First-principles data

* InGaSeTe, 2D slab: DFT (PBEsol) (remark: doubtful) electron affinity 4.50 eV
* tetragonal LiAg3(100) surface (I4/mmm, No. 139), 7.9 Å thick film: DFT (LDA) WF 4.16 eV
* Sc4InN5 (C2/m), (100) surface, 18.4 Å film: DFT (LDA) WF 3.67 eV
* tetragonal Y3Ag2 (P4/mbm, No. 127): DFT (PBE) average DOS within approximately ±0.2 eV of the Fermi level 1.447 states/eV per atom
* 2H-WS2 (P63/mmc), sheet, 2 layers: HSE06@PBE electron affinity 3.58 eV; vs observed: WS2 (R3m): electron affinity 3.62 eV (film, 1 layer, inverse photoemission with UPS)
* TaV (P21/m), (100) surface, 11.0 Å film: RPBE WF 3.08 eV
* cubic lithium arsenide (Li3As) (Pm-3m, No. 221), (111) surface, 9.1 Å thick film: DFT (LDA) average DOS within approximately ±0.2 eV of the Fermi level 0.387 states/eV per atom
* monoclinic Na6ZnSn2 (C2/m, No. 12): DFT (PBEsol) average DOS within approximately ±0.2 eV of the Fermi level 0.115 states/eV per atom
* rhombohedral PdAu (R-3m, No. 166), neutral Au-site vacancy, in-plane biaxial strain of +0.75%, (0001) orientation (pseudocubic {111}), 32-atom simulation cell, Pd-rich growth conditions: MACE-MPA-0 (machine-learned potential) energy of formation 0.84 eV
* 3R-MoS2 (R3m), sheet, 4 layers: DFT (r2SCAN) (remark: doubtful) IP 5.25 eV; vs observed: MoS2 (2H monolayer, P63/mmc): ionisation energy 6.02 eV (monolayer, UPS)
* PdNiGeSi (Pmc21): DFT (PBEsol) cell volume per atom 13.8 Å³/atom
* monoclinic ordered PtGe0.125Si0.875 (Pm, No. 6): DFT (PBE) (remark: doubtful: it includes the strain energy of another functional's geometry) E_f -0.61 eV/atom
* tetragonal MgPbO2 (P4mm, No. 99), 2D slab, 4 layers thick: rev-vdW-DF2 mean nearest-neighbour distance 2.098 Å, z_max − z_min of the atomic positions 15.42 Å, average spacing between adjacent layers 4.611 Å
* MgCdZnTe3 (P3m1), (11-20) surface, 4.5 Å film: PBE+D3 electron affinity 3.27 eV
* trigonal TaNbC (P3m1, No. 156): DFT (r2SCAN) bulk modulus B 252 GPa
* LuScAlN3 (Imm2), (010) surface, 9.0 Å film: DFT (PBE) IP 3.50 eV